crystal, symmetry, case, experiment, method, remark, result
CdPb₂S₃, Immm, -, -, GW (G0W0 from r2SCAN), -, theoretical band gap 1.3 eV
cubic BaFeO₃, Pm3̄m, -, "BaFeO3 (R3m): volume = 13.08 Å³/atom (293 K, diffraction)", WC, -, atomic volume 12 Å³ per atom
LaLuZrGa₂, I4̄m2, at 4 GPa, -, PBEsol, -, lowest zone-center optical phonon frequency (negative if imaginary) 85.18 cm⁻¹
NaAg3Li2Sb2, P3m1, -, -, PBEsol, doubtful: the cell and its end members may not have kept one structure, alloy formation enthalpy from the P63/mmc parent compounds Na₂LiSb and Ag₂LiSb -2.110 meV/atom
TaZn₅, P6̄2m, -, -, PET-MAD-S 1.6 (machine-learned potential), -, lowest zone-center optical phonon frequency (negative if imaginary) 98.01 cm⁻¹
LaYTa2O8, P2, -, -, MACE-MPA-0+D3(BJ) (machine-learned potential), -, enthalpy of formation -3.5 eV per atom
B₄PAsSb₂, I4̄2m, +1.5% biaxial strain in the (001) plane, -, r2SCAN, -, atomic volume 16 Å³ per atom
NaAgAsCl₆, C2, -, -, r2SCAN, -, atomic volume 26 Å³ per atom
CaNiZn, Imma, -, -, PBEsol, without LO-TO splitting, maximum zone-center phonon frequency (no LO-TO splitting) 225 cm⁻¹
BSH, P21/m, on the lattice of BSF, -, evGW@r2SCAN, -, theoretical band gap 6.5 eV
Ti₂TaNi, P4/mmm, -, -, r2SCAN+rVV10, -, atomic volume 15 Å³ per atom
Y3As2Bi, P-3m1, "+1.6% biaxial strain in the (0001) plane, other dimensions held", -, PBEsol, without LO-TO splitting, maximum zone-center phonon frequency (no LO-TO splitting) 191 cm⁻¹
Ti₂RhZn, Fm3̄m, -, -, HSE06, -, mean density of states in a window of roughly ±0.2 eV centred on EF 0.810 states/eV per atom; ⟨vF⟩ 3.101 10⁵ m/s
FeCd2Ag, P4/mmm, +3% biaxial strain in the (001) plane, -, PBEsol, without LO-TO splitting, maximum zone-center phonon frequency (no LO-TO splitting) 201 cm⁻¹
MgCd₂ZnSe₄, Pm, at 1 GPa, -, PBEsol, -, lowest zone-center optical phonon frequency (negative if imaginary) 29.74 cm⁻¹
Li₂InGaS₄, I4̄, -, -, r2SCAN, -, theoretical smallest direct gap 3.100 eV
Sn₂Y₂Cu₂As₃P, Cm, -, -, PBEsol, -, atomic volume 22 Å³ per atom
Mg₂AgGaTe₄, I4̄2m, -, -, LDA, -, hole effective mass (harmonic mean over directions) 0.285 m_e; GH 14.66 GPa; Hill-averaged Young's modulus 39.71 GPa; elastic stiffness constant C11 57.85 GPa; elastic stiffness constant C12 40.24 GPa
Ga₂AlN₂P, Imm2, -, -, PBEsol, -, compression modulus 140 GPa
NaAuBaTeSe, P2, -, -, PBEsol, -, effective mass of electrons 0.46 m_e
Hf₂MoAg, P4/mmm, -, -, LDA, -, enthalpy of formation -0.2 eV per atom
ordered Ta₀.₅Nb₀.₅, Fd3̄m, -, -, HSEsol, -, theoretical band gap 0.0 eV
KSrP, F4̄3m, -, -, MS2, doubtful, hole effective mass (harmonic mean over directions) 1.492 m_e
ordered RuAl₀.₅Ga₀.₅, P4/mmm, -, -, PBEsol, without LO-TO splitting, maximum zone-center phonon frequency (no LO-TO splitting) 334 cm⁻¹